Calculated properties

With PBEsol, we obtain for cobalt nickel zinc oxide (CoNiZnO4) (space group Imma, orthorhombic) (keeping the CoPdZnO4 lattice) a mean nearest-neighbour distance of 1.945 Å and a ⟨d⟩ from the Ni site to its 6 NNs of 2.014 Å.

Calculations on NbSe2 (space group P63/mmc) (-1% biaxial strain in the (0001) plane) with v2-sregTM yield a theoretical band gap of 0.0 eV. Experimentally, unstrained NbSe2 (P-6m2) has a band gap of 0 eV (a metal, no gap).

With MACE-MPA-0 (machine-learned potential), we obtain for sodium yttrium oxide (space group I41/amd, tetragonal) an average volume per atom of 14 Å³ per atom. In the lab, NaYO2 (C2/c) shows a volume of 13.62 Å³/atom (diffraction).

With EAM (force field), we obtain for the Ti-Pt-Ni compound Ti2Pt3Ni3 (space group Pmmm, orthorhombic) a lowest zone-center optical phonon frequency (negative if imaginary) of 91.26 cm⁻¹.